DFT-PBE predicts that ZrN in P6₃/mmc, no. 194 has a lattice constant a of 3.194 Å and a c lattice constant of 5.495 Å.
DFT-PBEsol predicts that an iron-for-nickel substitution (site 1 of 3) in Pt₂Ni₅ in R3̄m, no. 166 (x_Fe = 5%) has a lattice constant a of 2.613 Å, a c lattice constant of 42.93 Å, an average distance from the impurity site to the 12 nearest atoms of 2.572 Å and a relative variation of the volume per atom of 0.228 %.
DFT-r2SCAN gives a silicon-for-antimony substitution (5-fold site) in SrCu₂Sb₂ in Cmme, no. 67 (1 in every 12 substituted) a lattice constant a of 6.392 Å, a unit-cell edge length b of 6.456 Å, a c lattice constant of 10.68 Å, an average distance from the impurity site to the 5 nearest atoms of 2.366 Å and a relative variation of the volume per atom of -1.779 %.
DFT-PBEsol predicts that a bismuth-for-silicon substitution (site 2 of 2) in GeSi₂N₄ in P2₁/m, no. 11 (1 in every 8 substituted) has a lattice constant a of 7.945 Å, a unit-cell edge length b of 3.042 Å, a c lattice constant of 7.888 Å, an average distance from the impurity site to the 4 nearest atoms of 2.108 Å and a relative variation of the volume per atom of 5.391 %.
DFT-r2SCAN gives an aluminum-for-zinc substitution in kesterite Cu₂ZnGeTe₄ (1 in every 5 substituted) a lattice constant a of 6.039 Å, a c lattice constant of 12.02 Å, an average distance from the impurity site to the 4 nearest atoms of 2.647 Å and a relative variation of the volume per atom of 0.739 %.
DFT-PBEsol predicts that MoSi2C3 in P3m1 has a lattice constant a of 3.096 Å and a c lattice constant of 16.02 Å.
DFT-PBEsol gives wurtzite InP in P6₃mc, no. 186 a lattice constant a of 4.149 Å and a c lattice constant of 6.811 Å. In experiments on InP (P63mc), a = 4.142, c = 6.801 Å (nanostructure, X-ray diffraction).
DFT-PBEsol predicts that Pb3CGe2 in F222 has a lattice constant a of 5.935 Å, a unit-cell edge length b of 5.932 Å, a c lattice constant of 18.30 Å, a crystallographic density Dx of 8.031 g cm⁻³, a nearest-neighbor distance averaged over all atoms of 2.548 Å and an average bond length from Pb to its 4 closest atoms of 2.601 Å.
DFT-PBE predicts that an indium-for-zinc substitution (site 5 of 6) in Zn₆S₅Te in Cm, no. 8 (1 in every 12 substituted) has a lattice constant a of 20.79 Å, a unit-cell edge length b of 3.981 Å, a c lattice constant of 6.871 Å, an average distance from the impurity site to the 4 nearest atoms of 2.661 Å and a relative variation of the volume per atom of 3.709 %.
DFT-PBEsol gives Ni₃Cu₃Al₂ in P4̄m2, no. 115 a lattice constant a of 3.653 Å and a c lattice constant of 6.818 Å.
DFT-PBE predicts that Zn substituting for In (next to 10 In and 2 Sn) in In3Sn in Cmmm (1 in 24) has a lattice constant a of 6.930 Å, a unit-cell edge length b of 8.774 Å, a c lattice constant of 3.587 Å, an average distance from the impurity site to the 12 nearest atoms of 3.315 Å and a relative variation of the volume per atom of -1.114 %.
DFT-PBEsol gives S substituting for As (site 2 of 5) in GaAl4As5 in R3m (1 in 15) a lattice constant a of 4.019 Å, a c lattice constant of 48.96 Å, an average distance from the impurity site to the 4 nearest atoms of 2.447 Å and a relative variation of the volume per atom of -0.633 %.